* h-BN, +2% biaxial strain parallel to (0001), zero out-of-plane strain: DFT (LDA) theoretical minimum direct energy gap 3.271 eV [experiment: BN (hexagonal (layered), P63/mmc): smallest direct gap = 6.42 eV (film, 300 K, photocurrent excitation spectroscopy)]
* GeSe2, sheet, +1.6% biaxial strain in its plane: DFT-PBEsol (remark: without LO-TO splitting) highest phonon wavenumber at q = 0 (without LO–TO splitting) 280 1/cm
* In₃O₆Sc (R3), at the lattice parameters of In₃GaO₆: mBJ (remark: doubtful) m_h* (harmonic average over directions) 2.381 mₑ
* Cd₄HfO₈Sn (P2/m), (010)-plane biaxial strain: -0.5%: DFT-PBE (remark: doubtful) m_h* (harmonic average over directions) 1.581 mₑ
* B2 AlCo (Pm3̄m): DFT (LDA) volume 10.8 Å³/atom
* W2MoS3Se3 (Cm), +1.5% biaxial strain in the (001) plane: PBE+D3(BJ) cell parameter a 16.96 Å, lattice parameter b 3.265 Å, c 6.456 Å, volumetric mass density 7.727 g/cm3, mean nearest-neighbour distance 2.456 Å, minimum first-shell distance around S 2.412 Å
* HfO₅W (Cc): DFT-PBE volume 12.7 Å³/atom
* FeRuS₄ (P2/m): DFT-r2SCAN G_Hill 123.0 GPa, VRH Young's modulus 294.2 GPa, Poisson's ratio from the Hill-averaged bulk and shear moduli 0.196, polycrystalline P-wave velocity 7.729 km/s, polycrystalline transverse sound velocity 4.753 km/s
* rock-salt SeSn (Fm3̄m), (001)-plane biaxial strain: -2%: DFT-r2SCAN strain energy 11.10 meV per atom, direction-averaged in-plane stress σ_ip (positive for tension) -3.404 GPa
* Ge₂LaPd₂ (I4/mmm): DFT-PBE ΔH_f -0.83 eV/atom
* ordered Ta₀.₅Nb₀.₅C (R3̄m), uniaxial strain ε = +0.75% along [0001]: DFT-r2SCAN average DOS within approximately ±0.2 eV of the Fermi level 0.328 states/eV per atom, avg. Fermi velocity v_F 7.673 10⁵ m/s, strain energy 0.899 meV per atom, tension-positive uniaxial stress 3.443 GPa
* TaW₂ (I4/mmm): EAM (force field) G_Hill 120.5 GPa, VRH Young's modulus 313.6 GPa, elastic stiffness coefficient c11 402.4 GPa, elastic stiffness coefficient c12 192.7 GPa, elastic stiffness coefficient c13 193.2 GPa, elastic stiffness coefficient c33 400.8 GPa
* Cd₂Hg₂S₃Se (R3m): MACE-MPA-0 (machine-learned potential) elastic stiffness coefficient c44 11.88 GPa, Poisson's ratio from the Hill-averaged bulk and shear moduli 0.360, polycrystalline P-wave velocity 3.304 km/s, polycrystalline transverse sound velocity 1.545 km/s, Debye temperature (elastic) 171.2 K
* AsMnNa (P4/nmm), under +6.75% shear between [110] and [001]: r²SCANh theoretical minimum direct energy gap 1.909 eV, maximum local spin moment 4.119 μ_B [experiment: unstrained AsMnNa (PbFCl type, P4/nmm): ordered moment = 4.01 μB (for Mn, extrapolated to 0 K)]
* GaAl3P2As2 (Pm), +2% biaxial strain in the (001) plane: PET-OMat-S (machine-learned potential) strain energy 8.362 meV per atom, direction-averaged in-plane stress σ_ip (positive for tension) 2.970 GPa
* LiMo₂O₈V (C2/c): DFT-r2SCAN maximum local spin moment 1.750 μ_B